First-principles data

With r2SCAN+rVV10, we obtain for HgZn3Te4 (P-43m) a formation energy per atom of -0.43 eV atom⁻¹.

Calculations on hexagonal Hf2TaB6 (No. 191) with r²SCAN yield a formation energy per atom of -0.95 eV atom⁻¹.

Calculations on trigonal SrRhTeO6 (No. 149) with r²SCAN yield a formation energy per atom of -1.62 eV atom⁻¹.

With r²SCAN, we obtain for monoclinic K2Se2O7 (No. 15) a formation energy per atom of -1.21 eV atom⁻¹.

Calculations on triclinic Y16C7AsS8 (No. 2) with HSE yield a formation energy per atom of -1.52 eV atom⁻¹.

Calculations on Nb2CCl2 MXene (No. 164) with r²SCAN yield a formation energy per atom of -1.20 eV atom⁻¹.

Calculations on orthorhombic perovskite sodium zinc fluoride with r2SCAN+rVV10 yield a formation energy per atom of -2.81 eV atom⁻¹. When it is measured, the formation enthalpy is -1344 kJ/mol (powder, 298 K, solution calorimetry in nitric acid).

With r²SCAN, we obtain for Ti4FeNi (F-43m) a formation energy per atom of -0.21 eV atom⁻¹.

Calculations on orthorhombic CaCuAs2 (No. 62) with r²SCAN yield a formation energy per atom of -0.68 eV atom⁻¹.

Calculations on rhombohedral Mn12Ge5 (No. 155) with r²SCAN yield a formation energy per atom of -0.15 eV atom⁻¹.

With r²SCAN, we obtain for VCr2Si (P42/mmc) a formation energy per atom of -0.31 eV atom⁻¹.

With r2SCANh, we obtain for orthorhombic ZnAlON (No. 26) a formation energy per atom of -1.72 eV atom⁻¹.